Calculated properties

compound	symmetry	case	functional	remark	result	experiment
orthorhombic TiSnSrBaO6	#47	-	DFT-PBEsol	-	computed VBM–CBM gap 2.63 eV	-
tetragonal SmSbTe	#129	under +1.5% shear between [110] and [001]	DFT-HSE06	-	computed VBM–CBM gap 0.00 eV	-
rhombohedral AlInSb2	#160	4 GPa	DFT-PBE	-	cell volume per atom 30.7 Å^3/atom	-
rocksalt TlBr	-	-	DFT-PBE	-	cell volume per atom 38.6 Å^3/atom	TlBr (Pm-3m): volume = 31.52 Å³/atom (diffraction)
cubic TiSrO3	-	-2% biaxial strain parallel to (001)	DFT-r2SCAN	-	energy relative to the unstrained structure 13.26 meV per atom; direction-averaged in-plane stress σ_ip (positive for tension) -8.900 GPa	-
zinc-blende NbN	F-43m	-	DFT-PBE	-	electronic DOS in a window of about ±0.2 eV centered on the Fermi energy 0.684 states/eV per atom	-
hcp Mg	#194	uniaxial [11-20] strain of +2.25%	DFT (LDA)	doubtful	energy relative to the unstrained structure -0.489 meV per atom	-
cubic AuNa	#227	lattice fixed to that of NaIn	DFT-PBEsol	-	electronic DOS in a window of about ±0.2 eV centered on the Fermi energy 0.345 states/eV per atom	-
diamond cubic Si	Fd-3m	-	MACE-MPA-0 (machine-learned potential)	-	cell volume per atom 20.4 Å^3/atom	volume = 20.02 Å³/atom (300 K, diffraction)
Mn6SnGeC2	P4/mmm	-	DFT (LDA)	doubtful: it includes the strain energy of another functional's geometry	heat of formation -0.05 eV/atom	-
monoclinic WHfO5	#6	5 GPa	DFT-r2SCAN	-	cell volume per atom 12.4 Å^3/atom	-
monoclinic Nb4TaN5	#8	-3% uniaxial deformation along [001], cell otherwise fixed	DFT-PBE	-	electronic DOS in a window of about ±0.2 eV centered on the Fermi energy 0.112 states/eV per atom	-
MoWS2Se2	P3m1	-	PBE+D3(BJ)	-	computed lowest direct bandgap 1.447 eV	MoWS2Se2 (alloy, P63/mmc): optical gap = 1.74 eV (nanostructure, UV-Vis absorbance)
tetragonal LaSi2NbO8	#119	+0.8% biaxial strain parallel to (100)	DFT-PBEsol	doubtful	direction-averaged hole mass m_h (harmonic mean) 1.179 m0	-
Au2GePSb	Amm2	-	SevenNet-0 (machine-learned potential)	doubtful: it relaxed to a cell whose proportions differ from the given one's by over 8%	heat of formation 0.05 eV/atom	-
orthorhombic NiFeB2	#26	-2.25% uniaxial deformation along [100], cell otherwise fixed	DFT-PBE	-	average nearest-neighbour interatomic distance 1.946 angstrom; shortest Ni–neighbor distance in the first coordination shell 2.093 angstrom; largest Ni–ligand distance in the first coordination shell 2.147 angstrom	-